Calculated properties

We ran DFT-LDA on monoclinic SnSiO3 (#13) (remark: doubtful: it includes the strain energy of another functional's geometry) and found that its formation energy from the elements is -2.51 eV/atom. When cubic Pb2FeNbO6 (#225) is calculated with MS2 (remark: not the ground state; doubtful), the formation energy from the elements is -1.80 eV/atom. We ran vdW-DF-cx on rhombohedral Mg2HgZnTe4 (#160) and found that its formation energy from the elements is -0.52 eV/atom. We ran SCAN+rVV10 on orthorhombic C10H6As4S4 (#69) and found that its formation energy from the elements is 0.24 eV/atom. When monoclinic MnRh2Pt6 (#12) is calculated with SevenNet-0 (machine-learned potential) (remark: not the ground state), the formation energy from the elements is -0.09 eV/atom. We ran DFT (PBEsol) on cubic NbRuCoAl (#216) and found that its formation energy from the elements is -0.47 eV/atom. When orthorhombic LuTiNO2 (#74) is calculated with DFT (PBEsol), the formation energy from the elements is -2.67 eV/atom. When cubic ScPd3B (#221) is calculated with RPA@r²SCAN (remark: doubtful: it includes the strain energy of another functional's geometry), the formation energy from the elements is -0.54 eV/atom. When orthorhombic Nb2WReSe8 (#25) is calculated with r²SCAN+rVV10, the formation energy from the elements is -0.70 eV/atom. When tetragonal Sc8Ru2ZnCu (#139) is calculated with DFT (PBEsol), the formation energy from the elements is -0.29 eV/atom. We ran DFT (PBEsol) on cubic FeNi2Ge (#225) and found that its formation energy from the elements is -0.16 eV/atom. Measurements on FeNi2Ge (alloy, Pm-3m) find a formation enthalpy of -103.2 kJ/mol (high-temperature direct reaction calorimetry). We ran LAK on HfMoCN (R3m) (remark: doubtful: it includes the strain energy of another functional's geometry) and found that its formation energy from the elements is -0.81 eV/atom.